{"compound": "initially bare Ru(10-10), after adsorbing 4.4 F per nm²", "system": "removal of one surface atom as Ru(g), 0.92 nm² cell", "method": "RPBE//r2SCAN+rVV10", "remark": "not checked against measurements; an upper bound; its electronic state is in doubt; r2SCAN+rVV10's magnetism here may be an artefact", "energy of removal at the most favourable site found, using surface ligands where any are needed [eV]": 6.72}
{"compound": "a-HfSiO4", "system": "reaction Si-O + H2S → Si-SH + H-O of one molecule with one Si-O bond, lowest found in a search over such bonds", "method": "r2SCAN on r2SCAN+rVV10 geometries", "remark": "barely checked against measurements; a learned potential made the glass; probably about 0.2 eV too low, to judge by coupled cluster on molecules; the search is unsure in glasses with a metal; the molecule may have easier ways to react; the attacked bond doesn't fully break; a higher saddle may lie on the way", "relative TS energy ΔETS (w.r.t. the gas-phase reactant and guest-free glass) [eV]": 0.48}
{"compound": "stibnite Sb2S3", "space_group": "Pnma", "system": "P on S's site, on the 4c site with 3 Sb neighbours at a mean 2.72 Å", "method": "DD-RSH-CAM", "shortest P–S separation, defect charge +5 [Å]": 2.11, "P dopant offset from the lattice site at q = +5 [Å]": 2.34, "shortest P–Sb separation, defect charge -1 [Å]": 2.52, "P dopant offset from the lattice site at q = -1 [Å]": 0.08}
{"compound": "elementary step cyclo[C(CH2CH3)(SiCl2)CHCHCHCH]* → cyclo[C(CH2CH3)(SiCl)CHCHCHCH]* + Cl* on the Co/Si-terminated CoSi2(110) surface", "method": "harmonic transition-state theory on optB88-vdW//rev-vdW-DF2", "remark": "the same calculation in rev-vdW-DF2 missed its lab check on barriers", "log10 of the forward rate constant in s⁻¹ at 200 °C": 12.2, "log10 of the forward rate constant in s⁻¹ at 300 °C": 12.3, "log10 of the forward rate constant in s⁻¹ at 400 °C": 12.4, "log10 of the reverse rate coefficient in s⁻¹ per surface site at 300 °C, for unit coverages of the reacting species": 10.0}
{"compound": "(O2)_i in a-InGaO (In:Ga = 1:5)", "system": "at a site beside a void where it rests at charge 0 as a triplet O2 molecule, with O bonded to no metal, and O bonded to no metal", "method": "HSE06 (relaxed in HSE06)", "remark": "a learned potential made the glass; not checked against measurements, and a related check on crystals missed; one site in one model", "(0/−2) level's depth below the conduction band minimum [eV]": 1.08, "(0/−1) level's depth below the conduction band minimum [eV]": 1.42}
{"compound": "alpha-Al2O3", "space_group": "R-3c", "system": "Y on Al's site next to a vacancy of O, charge +1, spin 1/2, about C1 symmetry, nucleus: O with 4 Al at 1.91 to 1.98 Å, 4.24 Å from the atom with the most spin", "method": "HSE06 hybrid DFT", "oxygen-17 hyperfine interaction tensor eigenvalue closest to zero [MHz]": -20.0, "intermediate-magnitude principal value of the ¹⁷O hyperfine tensor [MHz]": -20.1, "oxygen-17 hyperfine interaction tensor eigenvalue farthest from zero [MHz]": -32.7, "core spin-polarisation contribution to A_iso(¹⁷O) [MHz]": 2.87}
{"compound": "fluorinated ZnO(10-10) (wurtzite) with F at 11.9 per nm²", "system": "O atom (in C5HF6O2; bonded to C, and to 2 Zn of the surface) of reacted hexafluoroacetylacetone (enol) (split into C5HF6O2 (on Zn) and H (on O)), coverage 0.75 per nm²", "method": "PBEsol ΔSCF on r2SCAN+rVV10 geometries", "remark": "its lab check passed, but had no case like this; the surface is metastable, as it has a lower form; other products may be lower", "O 1s BE (vs. E_vac of the adsorbate-free surface, one-point calibration to experiment) [eV]": 538.49, "binding energy offset of the oxygen 1s photoemission peak from the substrate's own peak [eV]": 1.30}
{"compound": "In-Ga-Zn oxide (amorphous, 3:1:1 metal atomic ratio)", "system": "In atom (bonded to 5 O; 2.86 Å from the defect) at interstitial H (charge +1; as a hydroxyl; nearest metals Zn at 2.2 Å, In at 2.4 Å, In at 2.6 Å, Ga at 2.6 Å and In at 2.9 Å)", "method": "r2SCAN meta-GGA", "remark": "such values missed their lab check, which had only other elements; a learned potential made the glass", "¹¹⁵In NQCC (C_Q) [MHz]": 156, "asymmetry parameter of the nuclear quadrupole interaction": 0.81}
{"compound": "adsorbed MoCl5 reacting with adsorbed Si to give adsorbed MoCl4 plus adsorbed SiCl on the Si-terminated (110) surface of Mo3Si precovered with 8.9 Si per nm²", "system": "1.35 nm² cell", "method": "rev-vdW-DF2", "Mo–Cl distance in the transition state, breaking bond [Å]": 3.19, "dTS(Cl-Si), forming bond [Å]": 2.25, "TS imaginary mode frequency with a frozen slab (absolute value) [cm^-1]": 28, "net adsorbate charge at the transition state from Bader analysis [e]": -0.73, "zero-point energy contribution to the forward activation barrier [eV]": -0.02}
{"compound": "Ru2Al3", "space_group": "I4/mmm, No. 139", "system": "Y diffusion by exchange with a vacancy, on Al's site, paired with a vacancy of Al", "method": "r2SCAN meta-GGA", "remark": "not checked against measurements", "Eb(solute–vacancy), with Eb > 0 for attraction [eV]": 0.43}
{"compound": "C at the coincidence interface of Rh(111) with β-Si3N4(0001)", "system": "most stable site, one solute atom per 1.56 nm², matched at 25:3 surface cells, rotated by 30°, Si3N4 strained by 2% and 2%", "method": "r2SCAN meta-GGA", "remark": "an idealized interface, with no sites tried inside the Si3N4", "Hirshfeld spin moment of the C solute [Bohr magnetons]": 0.00}
{"compound": "InGaZnO4 (IGZO)", "space_group": "P2/m, No. 10", "system": "Au on the Ga site, Ga and Zn ordered in rows, charge -1, spin 1/2, about Cs symmetry, nucleus: Ga with 5 O at 1.91 to 1.97 Å, 3.12 Å from the atom with the most spin", "method": "HSE06 hybrid DFT", "remark": "the isotropic part lacks core polarization", "smallest-magnitude principal value of the ⁶⁹Ga hyperfine tensor [MHz]": -22.8, "middle principal value of A(⁶⁹Ga) by magnitude [MHz]": -24.2, "⁶⁹Ga A-tensor eigenvalue of largest magnitude [MHz]": -24.8}
{"compound": "amorphous In-Ga oxide (In:Ga = 3:1)", "system": "In atom (bonded to 6 O at 2.06 to 2.35 Å), defect-free, quenched sample 7", "method": "r2SCAN meta-GGA", "remark": "such values missed their lab check, which had only other elements; a learned potential made the glass", "¹¹⁵In NQCC (C_Q) [MHz]": 135, "asymmetry parameter of the nuclear quadrupole interaction": 0.22}
{"compound": "interstitial hydrogen in amorphous indium magnesium oxide (In:Mg = 5:1)", "system": "145-atom sample no. 4", "method": "HISS + transition-state theory with r2SCAN prefactors", "remark": "a learned potential made the glass; the activation energy is too high, to judge by measurements on In-Ga-Zn oxides", "lg(D / cm² s⁻¹) at 100 °C for q = +1": -15.8, "lg(D / cm² s⁻¹) at 200 °C for q = +1": -12.7, "lg(D / cm² s⁻¹) at 300 °C for q = +1": -10.6, "lg(D / cm² s⁻¹) at 400 °C for q = +1": -9.2}
{"compound": "reaction of RuOClF3 with HCl to form RuOCl2F2 and HF in the gas phase", "method": "transition-state theory with Eckart tunneling on ωB97M-V//ωB97X-D3(BJ)", "remark": "this method missed its lab check on rates", "log10 of the per-collision reaction probability at 100 °C in the high-pressure limit": -9.9, "log10 of the per-collision reaction probability at 200 °C in the high-pressure limit": -8.7, "log10 of the per-collision reaction probability at 300 °C in the high-pressure limit": -7.9, "log10 of the per-collision reaction probability at 400 °C in the high-pressure limit": -7.4}
{"compound": "Al7BN8", "space_group": "Cm, No. 8", "system": "Mo at an interstitial site, an ordered alloy, in the growth that favours it most, with chemical potentials relative to the elements of 0 eV for Mo", "method": "r2SCAN with HSE06 band edges", "remark": "a lower state may be missing; not checked against measurements", "E_form (EF at midgap) [eV]": 4.40}
{"compound": "N-doped m-HfO2 (P21/c), 3.12% of anion sites substituted, with 1.56% compensating O vacancies", "system": "clamped to the polar phase's (001) plane at -2% biaxial strain, in its own lowest orientation, Hf32O61N2 cell", "method": "r2SCAN+rVV10", "mean Z* of Hf [e]": 5.11, "mean Z* of N [e]": -3.09, "mean Z* of O [e]": -2.58}
{"compound": "a-SiO2 at a surface coverage of 4.1 OH/nm²", "system": "reaction (O)2SiH(NMe2)* + H2O → (O)2SiH(OH)* + HNMe2 (co-reactant's ligand exchange; following O-H* + SiH(NMe2)3 → O-SiH(NMe2)2* + HNMe2 and then O-H* + O-SiH(NMe2)2* → (O)2SiH(NMe2)* + HNMe2; the grafted Si is bonded to two O of the surface), 1.45 nm² cell", "method": "transition-state theory on rev-vdW-DF2//r2SCAN+rVV10", "remark": "r2SCAN+rVV10 missed its lab check on barriers; one patch of a glass that a learned potential made", "log10 reaction rate (s⁻¹ per free site, from the gas, 1 Torr, 100 °C)": -0.2, "log10 reaction rate (s⁻¹ per free site, from the gas, 1 Torr, 200 °C)": 0.1, "log10 reaction rate (s⁻¹ per free site, from the gas, 1 Torr, 300 °C)": 0.3, "log10 reaction rate (s⁻¹ per free site, from the gas, 1 Torr, 400 °C)": 0.5, "log10(k/s⁻¹) from the adsorbed state at 100 °C": 4.3, "log10(k/s⁻¹) from the adsorbed state at 200 °C": 5.9}
{"compound": "thermal ALD of CuAl on Al/Cu-terminated η2-CuAl(001) (axes b < c < a) from [Cu(iPr-amd)]2, then AlI3, then H2", "system": "doses: 10 Pa for 2 s then 100 Pa for 10 s then 100 Pa for 10 s, with 5 s purges, iPr-amd: N,N'-diisopropylacetamidinate", "method": "a mean-field microkinetic model on optB88-vdW//rev-vdW-DF2 (worse than guessing on published processes)", "remark": "this model missed its lab check; growth from the precursor alone may be false; the precursor already loosens a ligand as it lands; the model has no sink for the precursor's carbon, so any that stays limits growth; no growth of CuAl; that may be false, as this functional puts deposition too far uphill", "net Al deposition per ALD cycle at 100 °C [atoms/nm²]": 0.00, "net Cu deposition per ALD cycle at 100 °C [atoms/nm²]": 0.00}
{"compound": "isolated TiO2(110) slab of 12 cation layers cleaved from bulk anatase (I41/amd)", "system": "with 3 H2O taken up on each face per 25 Å² cell", "method": "HSE06 on r2SCAN+rVV10 geometries", "remark": "not checked against measurements; some molecules are loosely bound and turn easily; sensitive to the arrangement of H; the k-mesh can miss a band edge", "EA (bulk band edge, higher-vacuum-level surface) [eV]": 3.28, "electron affinity χ of the lower-E_vac face, referenced to the bulk conduction band minimum [eV]": 3.22}
{"compound": "amorphous Ga-Zn oxide (Ga:Zn = 1:2)", "system": "O atom (bonded to 2 Ga and 1 Zn; 1.81 Å from the defect) at an O vacancy (charge +2; the missing O was bonded to 1 Ga and 2 Zn; nearest metals Ga at 1.9 Å, Zn at 2.6 Å, Zn at 3.0 Å, Ga at 3.0 Å and Zn at 3.6 Å)", "method": "LAK on r2SCAN geometries", "remark": "such values missed their lab check; a learned potential made the glass; the sign means little, as η is near 1", "¹⁷O C_Q [MHz]": -4.57}
{"compound": "In-Zn-O in the amorphous phase (In:Zn at. ratio 5:1)", "system": "O atom (bonded to 3 In and 1 Zn; to 3 In without the defect; 3.32 Å from the defect) at interstitial H (charge -1; as H on metal; nearest metals In at 1.9 Å, In at 2.0 Å, Zn at 2.7 Å, In at 2.9 Å and In at 3.5 Å)", "method": "r2SCAN meta-GGA", "remark": "not checked against measurements; a learned potential made the glass; usually not the lowest form at this charge; includes a lasting rearrangement of the glass; without the cell's charged background, about 0.2 eV higher per unit of positive charge; with the core hole its sign may differ", "ΔEB(O 1s, initial state) with respect to the pristine-film O average [eV]": -0.14, "O 1s BE shift (initial state only, same atom, defective minus pristine) [eV]": 0.28}
{"compound": "gaseous Si(NCO)4", "system": "name: tetrakis(isocyanato)silane", "method": "binary-encounter-Bethe (BEB) theory on G0W0 levels//ωB97X-D3(BJ)", "remark": "not checked against measurements", "100 eV total electron ionisation (EI) cross-section [Å²]": 19.7, "200 eV total electron ionisation (EI) cross-section [Å²]": 16.8, "500 eV total electron ionisation (EI) cross-section [Å²]": 10.5, "1000 eV total electron ionisation (EI) cross-section [Å²]": 6.49}
{"compound": "neutral hydrolysis in water of the Ti–O bond in the Ti silicate cluster model TiF3–OSi(OH)3", "system": "3 further explicit waters, in pure water, hydrolysis", "method": "ωB97M-V/C-PCM//B3LYP-D4", "remark": "this method missed its lab check; includes the metal's uptake of water; the metal may hold too few waters; forms with a further bridge, which can be much lower, were left out", "ΔGRC relative to isolated reactants (T = 25 °C) [kJ mol⁻¹]": -59.6, "Gibbs energy ΔG of the post-reactive complex relative to the reactants at infinite separation (25 °C) [kJ mol⁻¹]": -32.3}
{"compound": "reaction of Ti(OH)3I with H2O to form Ti(OH)4 and HI in the gas phase", "method": "ωB97X-D3(BJ)", "bond length r(Ti–I) (reactant 1, reacting bond) [Å]": 2.58, "Ti-I Mayer BO (reacting bond, reactant 1)": 1.02, "first reactant's Hirshfeld charge on titanium [e]": 0.58, "d(H–O) of the reacting bond in the second reactant [Å]": 0.96, "Mayer bond order in reactant 2 of the H–O bond involved in the reaction": 1.00}
{"compound": "gaseous HfCl4(C2H4)", "system": "name: tetrachloro(ethylene)hafnium", "method": "G0W0@ωB97X-D3(BJ)//ωB97X-D3(BJ)", "remark": "not checked against measurements", "binding energy of occupied level 1 counted down from the HOMO, degenerate levels counted once [eV]": 11.1, "binding energy of occupied level 2 counted down from the HOMO, degenerate levels counted once [eV]": 11.6, "binding energy of occupied level 3 counted down from the HOMO, degenerate levels counted once [eV]": 11.9, "binding energy of occupied level 4 counted down from the HOMO, degenerate levels counted once [eV]": 12.5, "binding energy of occupied level 5 counted down from the HOMO, degenerate levels counted once [eV]": 12.8, "binding energy of occupied level 6 counted down from the HOMO, degenerate levels counted once [eV]": 13.2}
{"compound": "Si dangling bond (backed by two Si and one Ge) with added F near the interface of SiO2 on Si0.5Ge0.5(001) strained to Si", "system": "0.8 Å into the Si0.5Ge0.5 from interface 2", "method": "HSE06 hybrid DFT", "remark": "one site in one model; the site was built around H, so may be tight; a lower structure may be missing; not checked against measurements", "passivation energy referenced to molecular F2 (negative = exothermic, EF at mid-gap of Si0.5Ge0.5) [eV]": -4.73, "ΔE_pass for HF → 1/2 H2 passivation (exothermic < 0), EF at midgap of Si0.5Ge0.5 [eV]": -1.82}
{"compound": "one O2 molecule on free-standing graphene with a six-atom hole (one ring) whose 6 rim atoms each carry one H", "method": "rev-vdW-DF2 on r2SCAN+rVV10 geometries", "remark": "r2SCAN+rVV10 missed its lab check on the few such cases measured; the gas may also react with the sheet", "physical adsorption energy (negative = energetically favorable) [eV]": -0.139}
{"compound": "diamond-cubic germanium", "system": "substitutional Ir impurity, at the measured lattice, charge -1, atom: Ge with 1 Ir at 2.35 Å and 3 Ge at 2.44 to 2.49 Å, 2.3 Å from the defect", "method": "PBEsol ΔSCF on r2SCAN geometries", "remark": "such values missed their lab check; the ground state's spin is unsure; one k-point can split like atoms by about 0.3 eV; less sure, as charge may have moved towards the hole", "Ge 2p BE shift vs. pristine crystal [eV]": -0.42}
{"compound": "BP (boron phosphide)", "space_group": "F-43m, No. 216", "method": "RPBE", "lattice parameter along the a axis [Å]": 4.572, "observed": "a = 4.538 Å (zinc blende, single crystal, 100 K, single-crystal XRD)"}
{"compound": "Si(111) bearing one F per top Si atom, following adsorption of 6.9 F per nm²", "system": "reaction F(g) → F(surface), 1.15 nm² cell", "method": "HSE06//r2SCAN+rVV10", "remark": "r2SCAN+rVV10 missed its lab check on metals; a rebuilt layer, which a real surface needn't reach", "mean ΔE_rxn from zero up to this coverage [eV]": -4.55}
{"compound": "RuSi", "space_group": "Pm-3m", "system": "free-standing 2.27 nm thick (110) film, 11 atomic layers", "method": "r2SCAN meta-GGA", "remark": "not checked against measurements", "formation energy per atom relative to the parent bulk crystal at 0 K [eV per atom]": 0.113, "excess energy per unit nominal surface area at 0 K [J/m²]": 1.66}